DFT results

Measurements on C6H6F8O6 (C2/c) find a = 21.793, b = 5.254, c = 10.807 Å (single crystal, 293 K, single-crystal diffraction, on the paper's own axes).
Task: estimate the rVV10 result for C6H6F8O6 [C2/c, No. 15].
Answer: lattice constant a 21.35 Å, b-axis length 5.032 Å, c-axis length 10.74 Å, ρ 2.038 g/cm3, mean nearest-neighbor separation 1.242 Å and interaxial angle β in the conventional cell 112.9 degrees

As measured, unstrained Au1 K1 P1 Se3 (C2/m) has a band gap of 1.93 eV (powder, 295 K, diffuse reflectance absorption edge).
Q: What does HSE06 give for Au1 K1 P1 Se3 [C2/m, No. 12] (+2.4% uniaxial strain along [100])?
A: The theoretical Eg (direct) is 2.047 eV, the E(ε) − E(0) is 0.622 meV per atom and the uniaxial stress σ (positive in tension) is 0.321 GPa.